Computed values

We ran r²SCAN+D3(BJ) on wurtzite zinc monoselenide and found that its theoretical band gap is 1.99 eV. Experiment gives it a band gap of 2.79 eV (wurtzite, 300 K, direct, light polarized normal to c, photoconductivity).

We ran DFT-LDA on ordered Sn0.5Si0.5O2 [P21/c] and found that its theoretical band gap is 1.86 eV.

We ran HSE06@PBE on Al2 Ba1 O6 Sn1 [R32] and found that its theoretical band gap is 1.81 eV.

We ran r²SCANh on HfPtSi [Pnma] (+3.6% biaxial strain in the (001) plane) and found that its theoretical band gap is 0.00 eV.

We ran DFT-LDA on Ba2 F12 Ta1 Y1 [C222] (-1% uniaxial strain along [010]) and found that its theoretical band gap is 4.45 eV.

When Ca5As3H [P63/mcm] is calculated with GLLB-SC, the theoretical band gap is 1.43 eV.

When 3R-niobium(IV) sulfide (+0.75% shear strain between [0001] and [11-20]) is calculated with vdW-DF-cx, the theoretical band gap is 0.00 eV. When unstrained NbS2 (phase not stated) is measured, the band gap is 0 eV (a metal, no gap).

We ran HSE06@PBE on wurtzite BP [P63mc] (+2% biaxial strain in the (0001) plane) and found that its theoretical band gap is 1.86 eV. Experiment gives unstrained BP (zinc blende, F-43m) a band gap of 2.0 eV.

We ran DFT (PBEsol) on MgPbZr2S6 [Pmm2] and found that its theoretical band gap is 1.37 eV.

When Sc2GaBi3 [P-6m2] (on the lattice of Sc2AlBi3) is calculated with DFT (PBEsol), the theoretical band gap is 0.00 eV.

We ran DFT (PBEsol) on a sheet of stannous telluride (SnTe) (+1.5% uniaxial strain in its plane, at right angles to a shortest lattice vector) (remark: doubtful: the k-points may have missed a band edge, or a crossing of bands) and found that its theoretical band gap is 0.49 eV.

When Mo1 O9 W2 [Cmmm] (+2.4% uniaxial strain along [010]) is calculated with HSE06@PBE, the theoretical band gap is 1.82 eV.

We ran GW (G0W0@PBE) on ordered Cs0.5Na0.5Cl [R-3m] and found that its theoretical band gap is 7.17 eV.

When GeSiN2O [P21] (-0.75% biaxial strain in the (100) plane) is calculated with HSE06@PBE, the theoretical band gap is 5.23 eV.

We ran DFT (PBEsol) on ordered In0.75Ga0.25P [P-43m] (-1.2% uniaxial strain along [110]) and found that its theoretical band gap is 0.74 eV. When In0.75Ga0.25P (P63mc) is measured, the band gap is 1.6 eV (nanostructure, 10 K, photoluminescence assigned to band-to-band emission).

We ran HSE06@PBE on MgHgZn2S4 [P3m1] (P3m1 order with 10% unlike pairs) and found that its theoretical band gap is 1.45 eV.

We ran hybrid DFT (HSE06) on ditantalum pentoxide (Ta2O5) [C2/m] and found that its theoretical band gap is 4.60 eV. As measured, Ta2O5 (phase not stated) has a band gap of 4.2 eV (300 K).

We ran DFT-LDA on ordered W0.5Mo0.5Ge0.5Si1.5 [P4mm] and found that its theoretical band gap is 0.00 eV.

We ran DFT (PBE) on Cu6 Ni1 Pt1 [P4/mmm] (+4.5% biaxial strain in the (001) plane) and found that its theoretical band gap is 0.00 eV.

We ran DFT (PBE) on Cu1 Mg1 O3 [R-3] and found that its theoretical band gap is 0.00 eV.

When ordered Zr0.75Ti0.25Si [Pm] (-3% uniaxial strain along [010], other dimensions held) is calculated with DFT (r2SCAN), the theoretical band gap is 0.00 eV.

When Cd4Hg2SSe5 [P3m1] (+0.8% biaxial strain in the (11-20) plane) is calculated with HSE06+D3(BJ), the theoretical band gap is 0.61 eV.

We ran DFT (PBE) on HfZrSi2O8 [I-4m2] (-2.4% uniaxial strain along [100], other dimensions held) and found that its theoretical band gap is 4.72 eV.

We ran rSCAN on a sheet of Re1 S6 W2 and found that its theoretical band gap is 0.00 eV.